First-principles data

DFT-PBE predicts that CuZr (Cmcm) has an energy of formation of -0.1 eV per atom.
PBE+D3(BJ) predicts that Ti4SSe6Te (Pm) has an energy of formation of -1.0 eV per atom.
DFT-PBE gives Ru2NiSi6 (Immm) an energy of formation of -0.4 eV per atom.
DFT-PBEsol gives ZrTiO4 (I-4m2) an energy of formation of -3.3 eV per atom. Experiment gives ZrTiO4 (orthorhombic alpha-PbO2 type, disordered, Pbcn) a formation enthalpy of -2015 kJ/mol (powder, 298 K, oxide-melt solution calorimetry with tabulated oxide enthalpies).
DFT-PBEsol predicts that Cs5RbF6 (P-3m1) has an energy of formation of -2.7 eV per atom.
optB88-vdW predicts that Sc6C5N (C2/m) (remark: doubtful: it includes the strain energy of another functional's geometry) has an energy of formation of -0.7 eV per atom.
DFT-r2SCAN gives ZrTiSi2O8 (P321) (P321 order with 100% unlike pairs) an energy of formation of -3.2 eV per atom.
DFT-PBE gives LaLuIn2O6 (R32) (remark: doubtful: it includes the strain energy of another functional's geometry) an energy of formation of -2.4 eV per atom.
SCAN predicts that Ba2ZrHfO6 (Fm-3m) has an energy of formation of -3.7 eV per atom.
PET-OMAD-S (machine-learned potential) predicts that Li6PAs (P4/mmm) has an energy of formation of -0.5 eV per atom.
DFT-r2SCAN predicts that Ni3Ag3Sn2 (Pm) (remark: doubtful: it includes the strain energy of another functional's geometry) has an energy of formation of 0.1 eV per atom.
DFT-PBEsol gives In4CN3 (Pm-3m) an energy of formation of 0.5 eV per atom.